tetragonal CaBeSi2As4 (space group I-4) was studied in AFQMC on cohesion (with the RPA's size correction), where its AFQMC cohesive energy equals 3.60 eV/atom and its correlation fraction of the cohesive energy (E_coh^corr/E_coh) equals 46 %.

CoAl2O4 spinel was studied in derived from the RPA on the spins' coupling (on r²SCAN+U's orbitals), where its RPA energy of the ferromagnetic state relative to the most stable antiparallel order equals 8 meV per magnetic atom.

tetragonal LaAg2Bi2 intermetallic (space group P4/nmm) was studied in r²SCAN+rVV10, where its heat of formation equals -0.33 eV/atom.

The (110) surface of petedunnite (CaZnSi2O6) (space group C2/c) was studied in r²SCAN, where its valence band maximum below the vacuum level equals 7.54 eV.

Within r²SCAN, orthorhombic nickel iridium silicide (NiIrSi) (space group Pnma) is found to have a mass per unit volume of 12.69 g/cm^3, an energy relative to competing phases of 44 meV/atom, an energy of cohesion of 6.02 eV/atom and a density of states at the Fermi energy of 0.66 per eV per atom.

Within r²SCAN+U, monoclinic NiAsO3 (space group P2_1/c) is found to have a net magnetization of 0.00 μB/atom.

orthorhombic scandium indium sulfide (ScInS3) (space group Fddd) was studied in r²SCANh, where its calculated direct gap E_g^dir equals 2.63 eV, its calculated band-gap energy (incl. SOC) equals 2.42 eV, its mass per unit volume equals 3.81 g/cm^3 and its energy relative to competing phases equals 64 meV/atom.

The (112) surface plane of tetragonal barium aluminum hydride (BaAl2H8) (space group P4/mnc) was studied in r²SCAN (remark: perhaps lowered by a distortion), where its surface energy per unit area equals 0.28 J m-2.

The (310) surface of A15 Nb3Ga (space group Pm-3n) was studied in PBEsol, where its surface energy per unit area equals 2.29 J m-2.

Within r²SCAN, Hf2VC3 (space group Immm) is found to have a heat of formation of -0.78 eV/atom.

tetragonal BaNiSn3 intermetallic (space group I4mm) was studied in r²SCAN, where its incompressibility equals 62 GPa.

Within r²SCAN, Sc5Zr3N8 (space group R-3m) is found to have a mass per unit volume of 5.45 g/cm^3, an energy relative to competing phases of 3 meV/atom, an energy of cohesion of 6.85 eV/atom and a density of states at the Fermi energy of 0.21 per eV per atom.

Within r²SCAN, the (001) surface of GaAl3N4 (space group Pm) is found to have a surface energy per unit area of 2.17 J m-2.

triclinic Sr2Sc2(B2O5)(BO3)2 (space group P-1) was studied in r²SCAN, where its V/N equals 11.6 Å^3/atom. Measurements on it find a volume of 11.60 Å³/atom (diffraction).

Within r²SCAN, tetragonal strontium gallium tantalum oxide (Sr2GaTaO6) (space group I4/m) is found to have a V/N of 12.3 Å^3/atom. In experiments on Sr2GaTaO6 (I4/m), the volume is 12.27 Å³/atom (298 K, diffraction).

hexagonal zirconium platinum antimonide (Zr6PtSb2) (space group P-62m) was studied in PBEsol+DMFT at 600 K with a fixed double counting, paramagnetic, where its band gap of the paramagnetic state from DMFT equals 0.0 eV, its correlation-induced mass enhancement calculated with DMFT equals 1.00, its γ per formula unit (DMFT) equals 15.5 mJ/(mol K²), its equal-time local moment from DMFT equals 1.039 μ_B and its local magnetic moment at long times in dynamical mean-field theory equals 0.00 μ_B.